Computed values

| Compound | Symmetry | lab value | Functional | Result |
|---|---|---|---|---|
| Ba$_2$Fe$_2$O$_5$ (dibarium ferrite) | R$\bar{3}$m | BaFeO2.5 (monoclinic vacancy-ordered perovskite, P21/c): ordered moment 3.8 μB (for Fe, 300 K, neutron powder diffraction) | DFT (r2SCAN) | maximum local magnetic moment 3.39 μ_B; μ$_{0M}$ 0.00 T; energy advantage of parallel spin alignment over the best alternative arrangement -366.2 meV per magnetic atom |
| AsKMn$_4$Te$_3$ | Amm2 | - | r2SCAN+rVV10 | formation enthalpy -0.6 eV/atom |
| LuY$_3$ | Pm$\bar{3}$m | - | DFT (r2SCAN) | mean atomic volume 32 Å^3/atom |
| B2 InPd | - | - | DFT (PBE) | bulk elastic modulus 110 GPa |
| CoCrO$_7$V | P1 | - | r2SCAN+U | mean atomic volume 13 Å^3/atom |
| Cl$_6$Cs$_2$MnPd | R$\bar{3}$m | - | r2SCAN+U+rVV10 | formation enthalpy -1.7 eV/atom |
| ClEu$_2$P$_2$Sc | P$\bar{3}$m1 | - | DFT (r2SCAN) | mean atomic volume 24 Å^3/atom |
| Li$_4$MoO$_5$ | I4/m | - | DFT (r2SCAN) | formation enthalpy -2.2 eV/atom |